BAs [P63/mmc], sheet, 3 layers
functional: r2SCAN
E$_{vac}$ − E$_{CBM}$: 4.90 eV

Ni [Fm$\bar{3}$m], point defect Ag$_\text{Ni}$, 1 in every 27 substituted
functional: PBE
length of lattice vector a: 3.546 Å
⟨d$_{NN}$⟩ (dopant site, 12-fold coordination): 2.560 Å
per-atom volume change ΔV/V$_{0}$: 2.341 %

L10 PdPt [P4/mmm]
functional: r2SCAN
remark: doubtful
electronic density of states near the Fermi level (within about 0.4 eV): 1.461 states/eV per atom
mixing enthalpy (reference states: Pd and Pt, both in space group Fm$\bar{3}$m): -43.10 meV atom⁻¹

Ta$_{3}$V$_{3}$B$_{4}$ [P2/m], point defect Vac$_\text{Ta}^{0}$ (12-fold site), 30 atoms/cell
functional: r2SCAN
mean outward displacement of first-shell atoms from the defect site: -0.018 Å
largest host-atom relaxation distance: 0.087 Å

ordered MoS$_{1.5}$Se$_{0.5}$ [P3m1], point defect O$_\text{i}^{0}$, 24-atom supercell, referenced to the pure elements
functional: PBE+D3(BJ)
E$_{f}$: 1.53 eV

Ta$_{2}$WVP$_{4}$ [P3m1]
functional: PBE
electronic density of states near the Fermi level (within about 0.4 eV): 0.316 states/eV per atom

BN [Fmm2], sheet, 2 layers
functional: rev-vdW-DF2
calculated min. direct gap: 4.347 eV
experimental value: BN (hexagonal layered, P63/mmc): smallest direct gap 6.36 eV (film, 300 K, photocurrent excitation spectroscopy)

HfSiC2 [R3m], neutral Hf-on-Si antisite, under +2.25% of biaxial strain in the (0001) plane (on the ordered crystal's own axes), 28-atom cell
functional: PBE
calculated max. energy gap near E$_{F}$: 1.020 eV
calculated electronic gap between occupied and empty levels: 1.020 eV

cubic AlAs
functional: PBE
V/N: 23.6 Å^3/atom
experimental value: volume 22.67 Å³/atom (diffraction)

B$_{6}$C$_{3}$Se$_{2}$S, 2D sheet
functional: SevenNet-l3i5 (machine-learned potential)
maximum zone-centre vibrational frequency of the computational cell: 930.0 1/cm

AlGaAsSb [Pm], neutral Al-on-As antisite (site 2 of 2), 32-atom cell
functional: LDA
calculated electronic gap between occupied and empty levels: 0.000 eV

δ′-NbN [P63/mmc], (10-10) surface, 5.1 Å film
functional: rVV10
remark: doubtful: it includes the strain energy of another functional's geometry
surface energy σ: 2.33 J/m²

LaYAl$_{2}$O$_{6}$ [R32], point defect V$_\text{O}^{0}$ (6-fold site), 40-atom supercell, referenced to the pure elements
functional: SevenNet-0 (machine-learned potential)
E$_{f}$: 7.45 eV

Hf2CuAl3 [Cm], (010) surface, 6.4 Å film
functional: PBE
work function: 4.46 eV

ordered Mg$_{0.8}$Zn$_{0.2}$O [R$\bar{3}$m], point defect Li$_\text{i}^{0}$, 40 atoms/cell
functional: PBEsol
remark: doubtful
total spin magnetic moment of the cell: 0.123 μB
maximum local spin moment: 0.012 μB

rocksalt CaTe
functional: PET-OMAD-S (machine-learned potential)
E$_{form}$: -1.66 eV atom⁻¹
experimental value: formation enthalpy -263.6 kJ/mol, or -1.366 eV/atom (B1, 298.15 K)

LaRu$_{4}$P$_{12}$ [Im$\bar{3}$], point defect Xe$_\text{i}^{0}$, 34-atom supercell, referenced to the pure elements
functional: r2SCAN
E$_{f}$: 11.90 eV

Mg2Hg2SeS3 [Fmm2]
functional: PBEsol
calculated max. energy gap near E$_{F}$: 0.899 eV
calculated electronic gap between occupied and empty levels: 0.899 eV

GaAlN2 [P3m1], Si substituting for Al (site 3 of 3), 16.7% Si
functional: r2SCAN
calculated electronic gap between occupied and empty levels: 0.000 eV

GaP [R-3m], (11-20) surface, 5.8 Å film
functional: PBE+D3(BJ)
ionization energy: 4.94 eV
experimental value: GaP (F-43m): ionisation energy 6.05 eV

Si3C2Ge [Imm2]
functional: PBE+D3(BJ)
electronic density of states near the Fermi level (within about 0.2 eV): 0.134 states/eV per atom

In2Ga2AlP5 [R3m]
functional: PBE
electron effective mass m*: 0.09 m_e

MnP-type PtSi
functional: rev-vdW-DF2
electronic density of states near the Fermi level (within about 0.2 eV): 0.225 states/eV per atom

GeSiC (010) surface [Imm2], film thickness 6.8 Å
functional: PBEsol
electronic density of states near the Fermi level (within about 0.2 eV): 0.165 states/eV per atom

ferroelectric LiTaO3 [R3c]
functional: PBE
E$_{form}$: -2.71 eV atom⁻¹
experimental value: formation enthalpy -1419.2 kJ/mol (hexagonal, 298 K)

In$_{2}$AlSb$_{2}$As (100) surface [Imm2], film thickness 4.4 Å
functional: PBE
ionization energy: 4.92 eV

ordered Ga$_{0.8}$Al$_{0.2}$As (010) surface [Cm], film thickness 4.0 Å
functional: PBEsol
E$_{vac}$ − E$_{CBM}$: 3.61 eV

GeIn$_{2}$Te$_{4}$ [R3m], 2D sheet, 2-layer stack
functional: LDA
remark: doubtful
work function: 5.27 eV

Ta$_{9}$Co$_{2}$S$_{6}$ [P$\bar{6}$2m]
functional: SevenNet-l3i5 (machine-learned potential)
V/N: 18.1 Å^3/atom

Hg$_{3}$ZnSe$_{2}$Te$_{2}$ (010) surface [Cm], film thickness 8.7 Å
functional: r2SCAN+rVV10
calculated min. direct gap: 1.053 eV

SbI$_{3}$Cl$_{2}$F$_{6}$ [P$\bar{1}$]
functional: r2SCAN+rVV10
calculated band gap: 1.90 eV

RbAuIBr$_{2}$ [P$\bar{1}$], point defect Au$_\text{I}^{0}$, 30 atoms/cell
functional: r2SCAN
calculated max. energy gap near E$_{F}$: 0.880 eV
calculated electronic gap between occupied and empty levels: 0.658 eV